compound; space group; case; method; remark; calculated energy band gap [eV]; measured
monoclinic La2Bi4O9; C2, No. 5; -; G0W0 with spin-orbit coupling; -; 2.77; -
orthorhombic NiGa2O4; Imma, No. 74; -; r2SCAN meta-GGA; -; 1.59; NiGa2O4 (alloy, Fd-3m): band gap = 3.8 eV (film, spectroscopic ellipsometry)
orthorhombic Na2PtSe2; Cmc2_1, No. 36; -; HSE06 hybrid DFT; -; 1.83; -
cubic AlAs; -; -; DD-RSH-CAM with spin-orbit coupling; -; 2.15; band gap = 2.16 eV
monoclinic Nd3SbO3; C2/m, No. 12; -; HSE06 hybrid DFT; 4f levels left out; 1.13; -
cubic Zr3InC4; Pm-3m, No. 221; -; r2SCAN meta-GGA; -; 0.00; -
monoclinic As4Se5; P2_1, No. 4; -; DD-RSH-CAM with spin-orbit coupling; -; 2.20; -
tetragonal ordered Cd0.5Zn0.5Te; I-42d, No. 122; -; HSE06 hybrid DFT; -; 1.88; -
orthorhombic RbNaTa2O6; Amm2, No. 38; -; r²SCAN+rVV10; -; 2.69; -
monoclinic Na2Bi4O7; C2/c, No. 15; -; HSE06 hybrid DFT; -; 3.79; -
tetragonal TiTaSe; P4/nmm, No. 129; -; r²SCAN+rVV10; -; 0.00; -
PdCu8; I4/mmm; -; r2SCAN meta-GGA; -; 0.00; -
8H-ZnS; -; -; HSE06 hybrid DFT; -; 3.30; band gap = 3.83 eV (8H)
monoclinic Pt5B2; C2/c, No. 15; -; DFT (PBEsol); -; 0.00; -
ferroelectric LiNbO3; R3c; -; DD-RSH-CAM with spin-orbit coupling; -; 6.01; band gap = 4.0 eV (approximate)
β-TeO3; -; start: r²SCAN; GW (G0W0 from r²SCAN); -; 2.91; band gap = 3.25 eV (VF3-type rhombohedral (phase I, beta-TeO3), powder)
monoclinic Mg2CdSe3; Cc, No. 9; -; HSE06 hybrid DFT; -; 2.84; -
alpha-CdSO4; -; -; r2SCAN meta-GGA; -; 3.98; -
tetragonal In2BiAs; I-42d, No. 122; -; r²SCAN+rVV10; -; 0.00; -
triclinic TaTe4I; P-1, No. 2; -; rev-vdW-DF2; -; 0.33; -
monoclinic InGa2Te3; C2/m, No. 12; -; DD-r²SCANH with spin-orbit coupling; -; 1.70; -
cubic Y4AuTe3; Pm-3m, No. 221; -; HSE06 hybrid DFT; -; 0.00; -
orthorhombic AuGeTe; Pmn2_1, No. 31; -; r2SCAN meta-GGA; -; 0.00; -
Pb2Ti3O8; C2/m; -; DD-r²SCANH with spin-orbit coupling; -; 3.26; -